Calculated properties

Formula & Symmetry & System & measured & Functional & Cell volume per atom [Å³/atom] \\
\hline
TaWMoRu & F-43m & - & - & MACE-MPA-0 (machine-learned potential) & 15.9 \\
SiGe & P-3m1 & +2% biaxial strain in the (0001) plane & - & GFN1-xTB (tight binding) & 23.8 \\
Nb$_6$PbSn & #200 & - & - & r²SCAN & 18.9 \\
AsGa & - & pressure: 8 GPa & AsGa (F-43m) at ambient pressure: volume 22.59 Å³/atom (diffraction) & bond-order (force field) & 20.8 \\